| Crystal | Space group | System | Theory | Remark | E_f [eV per atom] | measured |
|---|---|---|---|---|---|---|
| LaLuV2O8 | I-4m2 | 1 + 1 superlattice | GGA-PBEsol | - | -3.07 | - |
| Au2Ti | Cmcm | - | GGA-PBEsol | - | -0.37 | - |
| A15 Nb3Sn | Pm-3n | - | GGA-PBEsol | - | -0.22 | NbSn0.3333 (alloy, Pm-3n): formation enthalpy -21.59 kJ/mol (298 K, Knudsen effusion mass spectrometry at high temperature) |
| Ba2Au2GaSn | P21/c | 2 + 2 superlattice | r²SCAN | - | -0.68 | - |
| Hf8VMo | P2/m | 1 + 1 superlattice | GGA-PBEsol | - | 0.08 | - |
| Ti2CrWMn2 | P4mm | 1 + 1 superlattice | SCAN | doubtful: the reference from which the result counts may be unsound | -0.06 | - |
| NbCo2 | Fd-3m | - | PET-OMat-S (machine-learned potential) | - | -0.15 | formation enthalpy -13.7 kcal/mol (298 K) |
| LiCuAl2S4 | I-4 | - | DFT-LDA | doubtful: it includes the strain energy of another functional's geometry | -1.18 | - |
| ζ-Ta4C3 | R-3m | - | DFT-LDA | doubtful: it includes the strain energy of another functional's geometry | -0.73 | - |
| TiCrAu10 | Pmmm | 1 + 1 superlattice | PET-OMat-S (machine-learned potential) | - | -0.09 | - |
| ZrVTe4 | P-3m1 | 2 + 2 superlattice | BEEF-vdW | - | -0.56 | - |
| SrLu2H8 | P4/mmm | - | PET-OMAD-S (machine-learned potential) | - | -0.32 | - |
| IrCo3 | Imm2 | - | r2SCAN+rVV10 | doubtful: it includes the strain energy of another functional's geometry | 0.01 | - |
| rock-salt InN | Fm-3m | - | HSE | doubtful: it includes the strain energy of another functional's geometry | 0.28 | InN (P63mc): formation enthalpy -4.8 kcal/mol (298 K) |
| NaLiPbGeCl6 | R3 | - | PBEsol+D3 | doubtful: it includes the strain energy of another functional's geometry | -1.47 | - |
| Ti2Ni3 | I4/mmm | - | GGA-PBEsol | - | -0.44 | - |
| ZrTaSiGe3 | Pmm2 | 2 + 2 superlattice | BEEF-vdW | doubtful: it includes the strain energy of another functional's geometry | -0.22 | - |
| PdSeS | P212121 | - | r²SCAN | doubtful: it includes the strain energy of another functional's geometry | -0.32 | - |
| CsKCAs2 | C2/m | 2 + 2 superlattice | AM05 | doubtful: it includes the strain energy of another functional's geometry | 0.07 | - |
| U2CuAuSn2 | P-6m2 | 1 + 1 superlattice | MACE-MPA-0 (machine-learned potential) | - | -0.11 | - |
| LuTaS4 | P2/m | - | DFT-LDA | doubtful: it includes the strain energy of another functional's geometry | -1.43 | - |
| TiVN2 | R-3m | 2 + 2 superlattice | GGA-PBEsol | - | -1.57 | - |
| Nb2SiC | P63/mmc | - | RPA@r2SCAN | - | -0.61 | - |
| LaCoInGaBi | Pmmm | 1 + 1 superlattice | vdW-DF | - | -0.35 | - |